DFT results

Task: estimate the SevenNet-l3i5+D3(BJ) (machine-learned potential) result for Li2TaNbO6 in R-3 (under +1.5% shear between [11-20] and [1-100]).
Answer: strain energy per atom 0.692 meV/atom and shear stress τ 1.370 GPa

Q: What does PBE give for Li2TaSbO6 in R3?
A: The softest optical mode frequency at q = 0 (negative if unstable) is 155.7 cm⁻¹, the average ε_∞ is 4.645, the zero-frequency electronic refractive index (directional average) is 2.155 and the extraordinary minus ordinary refractive index is 0.057.

Task: estimate the PBEsol result for anatase TiO2 in I41/amd.
Answer: V/N 11.3 Å^3/atom
In experiments on it, the volume is 11.35 Å³/atom (298 K, diffraction).

Q: What does HSE06 give for Si3Ge2C3 in Cmm2 (under biaxial strain of +0.75% in the (001) plane)?
A: The computed band gap is 0.42 eV.

Q: What does LDA give for YbSnWO6 in P4mm?
A: The density of states N(E) averaged over approximately E_F ± 0.2 eV is 0.661 states/eV per atom.

Q: What does PBEsol give for Si4Ge2CSn in P3m1 (P3m1 order with 31% unlike pairs)?
A: The lattice parameter along the a axis is 3.774 Å, the lattice constant c is 12.75 Å, the crystal density is 4.099 g/cm^3 and the mean NN distance is 2.290 Å.

Q: What does r2SCAN+D3(BJ) give for CsCl-type CsAu in Pm-3m (-1.2% uniaxial strain along [001]) (remark: doubtful)?
A: The average electron effective mass is 0.25 m0.

Task: estimate the LAK result for Sr2TiRuO6 in I4/m.
Answer: density of states N(E) averaged over approximately E_F ± 0.2 eV 0.227 states/eV per atom, spin polarization near E_F -100 % and maximum spin magnetic moment on a single atom 1.424 Bohr magnetons

Q: What does r2SCAN give for Al4NPAs2 in R3m?
A: The V/N is 18.9 Å^3/atom.

Task: estimate the PBE result for HfTiSiGe in Pm.
Answer: density of states N(E) averaged over approximately E_F ± 0.2 eV 0.256 states/eV per atom

Task: estimate the PBEsol result for CeOTe in F-43m.
Answer: harmonic mean of the directional hole effective masses 1.279 m0

Q: What does PET-OMat-S+D3(BJ) (machine-learned potential) give for CdHg3I8 in P-42m (remark: without LO-TO splitting)?
A: The highest-frequency Γ mode without LO–TO splitting is 154 cm⁻¹.

Q: What does r2SCAN give for RuCo2PtSi8 in Pmmm?
A: The density of states N(E) averaged over approximately E_F ± 0.4 eV is 0.298 states/eV per atom.

Task: estimate the MACE-MPA-0 (machine-learned potential) result for CaCu5-type LaCo5 in P6/mmm (-1% [1-100] uniaxial strain).
Answer: V/N 14.6 Å^3/atom
In the lab, unstrained LaCo5 (P6/mmm) shows a volume of 14.96 Å³/atom (diffraction).

Q: What does r2SCAN give for zinc blende GaBi in F-43m (+1.6% [001] uniaxial strain)?
A: The V/N is 32.2 Å^3/atom.

Task: estimate the PBE0 result for Ba2TiSnO6 in P4/mmm (under biaxial strain of +2% in the (110) plane).
Answer: computed band gap 4.54 eV

Q: What does PW91 give for Al2PAs in R3m?
A: The computed minimum direct band gap is 2.118 eV.

Task: estimate the PBE result for SnSi2C3 in P3m1.
Answer: elastic tensor component C13 44.56 GPa, elastic tensor component C33 408.9 GPa and elastic tensor component C44 91.44 GPa

Task: estimate the PBEsol result for InAl2As2Sb in Imm2 (-0.8% [010] uniaxial strain).
Answer: computed band gap 0.60 eV

Task: estimate the PBE result for BiNbO4 in Cmmm.
Answer: V/N 14.5 Å^3/atom
As measured, BiNbO4 (P-1) has a volume of 13.55 Å³/atom (diffraction).

Task: estimate the PBE result for Cu2AuSn in F-43m.
Answer: softest optical mode frequency at q = 0 (negative if unstable) 104.1 cm⁻¹

Task: estimate the PBE result for Cu2Te in Fm-3m.
Answer: lattice parameter along the a axis 6.176 Å, crystal density 7.183 g/cm^3, mean NN distance 2.674 Å and minimum nearest-neighbour distance for Cu 2.674 Å
Experimentally, it has a = 6.03 Å (cubic f.c.). Experimentally, Cu2Te (hexagonal, P6/mmm) has a density of 7.27 g/cm³.

Q: What does RPBE give for Ag3Cu2NiSn2 in Amm2 (-2.25% biaxial strain in the (010) plane, other dimensions held)?
A: The computed band gap is 0.00 eV.

Q: What does PBE give for YInN2 in P4/nmm?
A: The formation energy per atom is -0.69 eV per atom.